Computed values

HSE06 hybrid DFT run on Pb₄SSe₂Te (space group Pmm2), external pressure of 1.5 GPa finished: theoretical direct band gap = 0.376 eV
PBE0@PBE run on CdF2 (space group Pnma), on the lattice of CaF2 finished: theoretical direct band gap = 5.610 eV; vs experimental value: unstrained CdF2 (Fm-3m): smallest direct gap = 8.7 eV
HSE06 hybrid DFT run on CuRbO (space group I4/mmm) finished: theoretical direct band gap = 2.834 eV
PBE0@PBE run on Ga₂MgGeN₄ (space group I4̄), +3% biaxial strain in (110), no Poisson relaxation finished: theoretical direct band gap = 3.275 eV
r2SCAN+rVV10 run on magnesium iodide (space group R3̄m) finished: theoretical direct band gap = 4.208 eV
HSE06@PBE run on Zn4SnGeSi2N8 (space group P1), -1% biaxial strain in the (001) plane finished: theoretical direct band gap = 3.413 eV
MS2 run on lutetium pyrosilicate (space group Fd3̄m), under uniaxial strain of -1% in the [110] direction finished: theoretical direct band gap = 5.589 eV; vs experimental value: unstrained Lu2Si2O7 (C2/m): optical gap = 7.15 eV (10 K, exciton peak in synchrotron VUV luminescence excitation)
r2SCAN meta-GGA run on WSnO₅ (space group I4mm) finished: theoretical direct band gap = 2.449 eV
PBE0@PBE run on BeZnO2 (space group P3m1) finished: theoretical direct band gap = 4.694 eV
PBEsol+D3(BJ) run on Na4SnO3 (space group Cc), -1.6% biaxial strain in the (100) plane finished: theoretical direct band gap = 2.086 eV
DFT (PBE) run on bismuth(III) telluride, two-dimensional structure finished: theoretical direct band gap = 1.235 eV
HSE06@PBE run on GeSi₂O₆ (space group C222) finished: theoretical direct band gap = 6.652 eV
PBE0@PBE run on ZrCl4 (space group P2/c) finished: theoretical direct band gap = 5.971 eV
HSE06@PBE run on Ge₂SiN₄ (space group Cc), (001) plane strained biaxially by -2.4% finished: theoretical direct band gap = 4.490 eV
HSE06 hybrid DFT run on Mg₂PH (space group P6̄m2), external pressure of 6 GPa finished: theoretical direct band gap = 3.980 eV
rev-vdW-DF2 run on Mg₃SSe₂ (space group P3m1), under uniaxial strain of -1.5% in the [112̄0] direction finished: theoretical direct band gap = 2.467 eV
DFT (PBE) run on Ti₂Si₂N₄SO (space group Cm), -1.5% biaxial strain in (001), no Poisson relaxation finished: theoretical direct band gap = 2.134 eV
revTPSS run on silver(I) nitrate (space group R3c) finished: theoretical direct band gap = 1.744 eV
DFT (PBEsol) run on ZnGeSe₂, two-dimensional structure finished: theoretical direct band gap = 0.801 eV
DFT (PBEsol) run on ordered Mg₀.₅Zn₀.₅Te (space group Cm) finished: theoretical direct band gap = 1.512 eV
revPBE run on Zn3P2 (space group Ia-3), +3% biaxial strain in the (001) plane (remark: doubtful: the gap is so narrow that the bands may be crossed or inverted) finished: theoretical direct band gap = 0.039 eV; vs experimental value: unstrained Zn3P2 (P42/nmc): band gap = 1.5 eV (300 K, direct)
DFT (PBEsol) run on tantalum(V) oxide (space group Pmm2), uniaxial ε_[001] = +1%, ε_⊥ = 0 finished: theoretical direct band gap = 2.634 eV; vs experimental value: unstrained Ta2O5 (Amm2): band gap = 4.0 eV (powder, diffuse reflectance)
GW (G0W0@PBEsol) run on ordered In₀.₅Ga₀.₅P (space group P3m1), +3.6% [11̄00]/[112̄0] shear strain finished: theoretical direct band gap = 1.224 eV; vs experimental value: unstrained In0.5Ga0.5P (alloy, F-43m): band gap = 1.9 eV (298 K, direct, random alloy (disordered Ga/In))
PBE0@PBE run on CdMgSSe (space group P3m1), under uniaxial strain of +3.6% in the [112̄0] direction finished: theoretical direct band gap = 3.241 eV
HSE06@PBE run on columbite-type stannic oxide, external pressure of 7.5 GPa finished: theoretical direct band gap = 3.417 eV; vs experimental value: SnO2 (Pbcn): band gap = 3.74 eV (film, optical transmission)
HSE06 hybrid DFT run on Sn₃TiS₇Se (space group P3m1), under uniaxial strain of -1.5% in the [112̄0] direction finished: theoretical direct band gap = 0.876 eV
GW (G0W0@PBE) run on magnesium germanium nitride (space group P3m1), +4.5% [11̄00]/[0001] shear strain finished: theoretical direct band gap = 1.252 eV; vs experimental value: MgGeN2 (Pna21): band gap = 4.28 eV (film, optical transmittance)
GW (G0W0@PBE) run on wurtzite gallium(III) phosphide, (101̄0) plane strained biaxially by -0.8% finished: theoretical direct band gap = 1.962 eV; vs experimental value: GaP (P63mc): band gap = 2.19 eV (nanostructure, film, 10 K, photoluminescence excitation)
PBE0 run on TiSnSr₂O₆ (space group Pmm2) finished: theoretical direct band gap = 4.928 eV
DFT (PBE) run on ordered Hf₀.₇₅Zr₀.₂₅O₂ (space group P4̄2m), (001) plane strained biaxially by +2.4% finished: theoretical direct band gap = 4.117 eV
DFT (PBEsol) run on SiGe9 (space group Imm2) (remark: doubtful: the gap is so narrow that the bands may be crossed or inverted) finished: theoretical direct band gap = 0.037 eV
HSE06@PBE run on Ca2AlTaO6 (space group I4/m), at 8 GPa finished: theoretical direct band gap = 6.146 eV